crystal  symmetry  system  theory  result  measured
GeSiC2  R3m  (0001) biaxial strain, ε = +1.6%  PET-MAD-S 1.6 (machine-learned potential)  energy relative to the unstrained cell 7.967 meV/atom; mean in-plane stress, positive in tension 6.747 GPa  -
Al3NP2  P3m1  -  SCAN  mean electron mass 0.21 electron masses  -
Ge3Si  P-4m2  +1.5% uniaxial strain parallel to [001]  SevenNet-l3i5 (machine-learned potential)  energy relative to the unstrained cell 1.200 meV/atom; uniaxial stress, positive in tension 1.134 GPa  -
Nb  Im-3m  at 15 GPa  DFT (PBEsol)  volume 16 Å³ per atom  Nb (Im-3m) at ambient pressure: volume 18.07 Å³/atom (diffraction)